- tetragonal BaSr2CaPd (space group P4/mmm, No. 123): MACE-MPA-0 (machine-learned potential) (remark: without LO-TO splitting) top optical phonon 170 cm-1
- hexagonal Ga2TeSe (space group P-6m2, No. 187), uniaxial strain ε = -1.2% along [11-20]: DD-r²SCANH+SOC calculated band gap 1.23 eV; vs lab value: GaTe0.5Se0.5 (alloy, monoclinic, C2/m): band gap 1.8 eV (nanostructure, photoluminescence)
- cubic NiAlP (space group F-43m, No. 216): GGA-PBEsol (remark: without LO-TO splitting) top optical phonon 321 cm-1
- tetragonal bismuth niobate (space group I4_1/a, No. 88): HSE06+BSE binding energy of the lowest direct exciton 0.394 eV, energy of the lowest bright exciton 3.849 eV, refractive index at 589 nm with excitons 2.539
- W2RuNi (space group Pmm2): r²SCAN (remark: doubtful: the average over energy may be far from the value at the Fermi level itself, and can even change the other way) density of states within about 0.2 eV of the Fermi level 0.873 states/eV per atom
- tetragonal MgTiPt6 (space group P4/mmm, No. 123): HSE lowest optical phonon at the zone centre (negative if imaginary) 89.25 cm⁻¹
- orthorhombic Mg4MoTeO10 (space group Amm2, No. 38): LDA (remark: doubtful: it includes the strain energy of another functional's geometry) energy of formation -2.40 eV/atom
- SrBi2O4 (space group C2/m), -2% uniaxial strain along [001]: rVV10 (remark: without LO-TO splitting) top optical phonon 626 cm-1
- tetragonal HfTiZr6Pd4 (space group I4mm, No. 107): GGA-PBEsol energy of formation -0.48 eV/atom
- rhombohedral CdHgZn2S4 (space group R3m, No. 160), uniaxial [11-20] strain of -4.5%, laterally clamped: LDA energy relative to the unstrained cell 14.86 meV/atom, uniaxial stress, positive in tension -5.000 GPa
- cubic MgRh2Ga (space group Fm-3m, No. 225): AM05 density of states within about 0.2 eV of the Fermi level 0.297 states/eV per atom, mean Fermi velocity 7.584 10⁵ m/s
- TiAl3-type NbGa3: HSEsol volume 15.3 Å³/atom; vs lab value: volume 15.69 Å³/atom (diffraction)
- half-Heusler TaFeSb, biaxially strained by +0.8% in the (111) plane: GGA-PBEsol volume 17.2 Å³/atom
- WMoO4 (space group R3m): TASK hole mass (harmonic mean over directions) 0.494 m_e
- rhombohedral V4Ge3Sn (space group R3m, No. 160): PET-OMat-S (machine-learned potential) (remark: without LO-TO splitting) top optical phonon 303 cm-1
- triclinic AsOF (space group P-1, No. 2), under an applied pressure of 8 GPa: HSE06+D3 calculated band gap 4.99 eV
- monoclinic La2AlGa (space group C2, No. 5): HSE03 calculated band gap 0.00 eV
- rhombohedral YPdCu4 (space group R3m, No. 160), same cell size and shape as YPdAu4: r²SCAN (remark: without LO-TO splitting) top optical phonon 166 cm-1
- Ba2GaAl (space group R3m), +4.5% biaxial strain in the (0001) plane: SCAN density of states within about 0.2 eV of the Fermi level 0.592 states/eV per atom
- Hg5S4Se (space group Cm): Stillinger-Weber (force field) bulk modulus 65 GPa
- tetragonal Nb3CrMo4 (space group P4/mmm, No. 123): HSE lowest optical phonon at the zone centre (negative if imaginary) 62.09 cm⁻¹
- SnPbTi2O6 (space group I4mm): PET-OMAD-S (machine-learned potential) shear modulus (Hill average) 38.94 GPa, Young's modulus (Hill average) 98.53 GPa, highest zone-centre vibration of the computed cell 810.0 cm⁻¹, energy of mixing from PbTiO3 and SnTiO3 in the P4mm structure -1.921 meV/atom, Poisson's ratio (Hill average) 0.265, longitudinal speed of sound in a polycrystal 4.269 km/s
- SrCaS2 (space group R-3m): PBEsol+D3 mean electron mass 0.37 m_e
- tetragonal MgPtPd2 (space group P4/mmm, No. 123), biaxially strained by -1% in the (001) plane: r²SCAN volume 15.1 Å³/atom